Q: What does SevenNet-0 (machine-learned potential) give for Cs4HFCl2 (space group Cmmm) (remark: without LO-TO splitting)?
A: The top zone-centre optical mode is 684 cm⁻¹.

Q: What does PET-OMAD-S (machine-learned potential) give for NiSi2 (space group Fm-3m) (-4.5% uniaxial strain along [001], other dimensions held) (remark: without LO-TO splitting)?
A: The top zone-centre optical mode is 388 cm⁻¹.

Q: What does PET-OMat-S (machine-learned potential) give for Pd2Ru2Si3Ge (space group Pm) (remark: without LO-TO splitting)?
A: The top zone-centre optical mode is 399 cm⁻¹.

Q: What does LDA give for Al2Ru (space group I4/mmm) (at 10 gigapascals) (remark: without LO-TO splitting)?
A: The top zone-centre optical mode is 483 cm⁻¹.

Q: What does MACE-MPA-0 (machine-learned potential) give for ScGaO3 (space group P3m1) (remark: without LO-TO splitting)?
A: The top zone-centre optical mode is 559 cm⁻¹.

Task: estimate the MACE-MPA-0 (machine-learned potential) result for SbO2Br (space group P4/mmm) (remark: without LO-TO splitting).
Answer: top zone-centre optical mode 739 cm⁻¹

Task: estimate the SevenNet-0 (machine-learned potential) result for BaZrO3 (space group I4/mcm) (remark: without LO-TO splitting).
Answer: top zone-centre optical mode 777 cm⁻¹
In the lab, BaZrO3 (cubic perovskite, Pm-3m) shows a highest zone-centre phonon of 516 cm⁻¹ (single crystal, infrared reflectivity with Kramers-Kronig analysis).

Q: What does PET-OMAD-S (machine-learned potential) give for L10 CuNi (+3% (100) biaxial strain) (remark: without LO-TO splitting)?
A: The top zone-centre optical mode is 257 cm⁻¹.

Q: What does r2SCAN give for ZrSiS (zirconium silicon sulfide) (space group P4/nmm) (remark: without LO-TO splitting)?
A: The top zone-centre optical mode is 339 cm⁻¹.
Measurements on it find a highest zone-centre phonon of 347 cm⁻¹ (tetragonal PbFCl-type, single crystal, 300 K, Raman spectroscopy).

Task: estimate the PET-OMat-S (machine-learned potential) result for AlGa2AuP4 (space group Pm) (remark: without LO-TO splitting).
Answer: top zone-centre optical mode 419 cm⁻¹

Q: What does PET-OMat-S (machine-learned potential) give for RhNiAl2 (space group P4/mmm) (-3.6% biaxial strain in the (001) plane, other dimensions held) (remark: without LO-TO splitting)?
A: The top zone-centre optical mode is 422 cm⁻¹.

Task: estimate the r2SCAN result for delta-vanadium mononitride (remark: without LO-TO splitting).
Answer: top zone-centre optical mode 380 cm⁻¹